DFT results

[DFT-PBEsol] Ni4PtRu [No. 12]: calculated E_g = 0.00 eV
[MACE-MPA-0 (machine-learned potential)] PtNi3Mn [No. 107] (remark: not the ground state): lowest optical phonon frequency at Γ (imaginary shown as negative) = 121.9 1/cm
[DFT-r2SCAN] RuTi2Si2 [No. 127], uniaxial [100] strain of -1.6%: lattice parameter c = 3.857 Å, density = 5.807 g cm⁻³, mean nearest-neighbour distance = 2.446 Å, shortest Ti–X distance (X in the first shell) = 2.561 Å, longest Ti–neighbour distance in the first coordination sphere = 3.228 Å, mean transverse strain ε_trans = 0.585 %
[PET-OMat-S (machine-learned potential)] SnCo7 [No. 225]: formation energy = 0.13 eV atom⁻¹
[DFT-PBEsol] In5AlSb3As3 [P3m1]: elastic modulus C44 = 21.26 GPa, polycrystalline Poisson's ratio ν (Hill average) = 0.296, H_V (empirical estimate) = 3.563 GPa, longitudinal sound velocity v_l (polycrystalline) = 3.885 km/s, polycrystalline shear wave velocity = 2.090 km/s, Debye temperature Θ_D from the average sound velocity = 222.3 K
[rev-vdW-DF2] Cu4SrGe3 [No. 123] (remark: doubtful: it includes the strain energy of another functional's geometry): formation energy = -0.17 eV atom⁻¹
[DFT-HSE06] CSe2 [No. 33]: calculated minimum vertical band gap = 3.033 eV
[DFT-PBEsol] ZnLi2SiS4 [No. 82]: calculated E_g = 3.25 eV; vs lab value: ZnLi2SiS4 (orthorhombic): band gap 3.9 eV
[SevenNet-0 (machine-learned potential)] TbNaO2 [No. 74]: cell volume per atom = 13.8 Å3/atom
[DFT-PBEsol] VTiO4 [No. 119]: formation energy = -2.69 eV atom⁻¹
[DFT-PBEsol] Ga2Cu2SSe3 [No. 1] (remark: doubtful: the gap is so narrow that the bands may be inverted): hole conductivity effective mass (directional harmonic mean) = 0.138 m_e
[HSE06+D3] C2H8FN4O4P [Cc], -0.5% uniaxial strain along [001]: unit-cell edge length a = 6.557 Å, b = 6.969 Å, lattice parameter c = 16.25 Å, density = 1.822 g cm⁻³, mean nearest-neighbour distance = 1.151 Å, shortest F–X distance (X in the first shell) = 1.572 Å; vs lab value: C2H8FN4O4P (Cc): a = 6.657, b = 6.995, c = 16.288 Å (single crystal, 119.8 K, single-crystal X-ray diffraction, on the paper's own axes)
[DFT (LDA)] Pt3AgIn2 [P4/mmm]: density of states within about 0.2 eV of the Fermi energy = 0.396 states/eV per atom
[DFT-r2SCAN] Co3V2 [No. 63]: incompressibility = 242 GPa
[MACE-MPA-0 (machine-learned potential)] Re7Ta2 [No. 164]: polycrystalline shear modulus in the Voigt-Reuss-Hill approximation = 99.74 GPa, Young's modulus (Voigt–Reuss–Hill average) = 273.1 GPa, elastic modulus C11 = 501.9 GPa, elastic modulus C12 = 282.4 GPa, elastic modulus C13 = 264.0 GPa, elastic modulus C33 = 508.2 GPa
[DFT-r2SCAN] RbAgBr3 [I4/m], +3% uniaxial strain along [100]: density of states within about 0.2 eV of the Fermi energy = 0.206 states/eV per atom
[DFT-PBEsol] Hg2Au2La [No. 139] (remark: without LO-TO splitting): highest optical phonon frequency at Γ = 156 1/cm
[DFT-r2SCAN] Sc2S3 [No. 70], uniaxial [001] strain of +1.6% (remark: doubtful): effective mass of electrons = 0.49 m_e
[r2SCAN+rVV10] Sc2PdSi2 [C2/m], +2.4% uniaxial strain along [001] (remark: doubtful: the average over energy may be far from the value at the Fermi level itself, and can even change the other way): density of states within about 0.2 eV of the Fermi energy = 0.683 states/eV per atom
[mBEEF] TiSn2O4 [No. 135], uniaxial [110] strain of -1.5%: calculated E_g = 1.23 eV; vs lab value: TiSn2O4 (P42/mbc): optical gap 1.5 eV (roughly, the onset of the photovoltage, at an unstated temperature, by surface photovoltage spectroscopy, on a powder)
[DFT-HSE06] ZnCuAgGeTe4 [No. 82], (001) plane strained biaxially by -2% (remark: doubtful): calculated E_g = 0.37 eV
[DFT-HSE06] In3BP4 [No. 160]: calculated minimum vertical band gap = 0.442 eV
[DFT-PBEsol] Ir7Hg [Fm-3m], -1.5% biaxial strain in the (111) plane, other dimensions held: reflectance at 589 nm = 76.41 %, optical constant n at 589 nm = 2.382, absorption index k at 589 nm = 5.381, optical constant n at 193 nm = 1.217, absorption index k at 193 nm = 1.878
[DFT-r2SCAN] SnNb7 [No. 139], (110) plane strained biaxially by +2.4%: cell volume per atom = 18.8 Å3/atom
[DFT-PBEsol] C14 Cr2Ti, (10-10) plane strained biaxially by -2.25%: cell volume per atom = 12.7 Å3/atom; vs lab value: unstrained Cr2Ti (P63/mmc): volume 14.05 Å³/atom (diffraction)
[EAM (force field)] Cu4Ag2Ni [No. 160]: elastic modulus C44 = 31.01 GPa, polycrystalline Poisson's ratio ν (Hill average) = 0.383, longitudinal sound velocity v_l (polycrystalline) = 4.121 km/s, polycrystalline shear wave velocity = 1.793 km/s, Debye temperature Θ_D from the average sound velocity = 252.5 K
[rSCAN] Al3InP3Sb [No. 25], +2% axial strain along [001] at fixed cross-section: ΔE vs. the undeformed cell = 3.154 meV per atom, stress along the uniaxial loading direction (positive for tension) = 2.175 GPa
[DFT-r2SCAN] Sc4CdCu2Zn [R-3m]: elastic modulus C33 = 160.1 GPa, elastic modulus C44 = 35.60 GPa, polycrystalline Poisson's ratio ν (Hill average) = 0.294, longitudinal sound velocity v_l (polycrystalline) = 5.082 km/s, polycrystalline shear wave velocity = 2.745 km/s, Debye temperature Θ_D from the average sound velocity = 344.4 K
[EAM (force field)] Ni7Ta [No. 187]: incompressibility = 183 GPa
[DFT-PBEsol] CuInO [No. 11]: density of states within about 0.4 eV of the Fermi energy = 0.180 states/eV per atom
[WC] BaScTe2F [P4/mmm]: lowest optical phonon frequency at Γ (imaginary shown as negative) = 45.55 1/cm
[DFT-r2SCAN] BaSrCaFeS6 [P42/mmc]: density of states within about 0.4 eV of the Fermi energy = 0.569 states/eV per atom, spin polarisation near the Fermi level = -47.25 %, maximum site-projected spin moment = 2.397 Bohr magnetons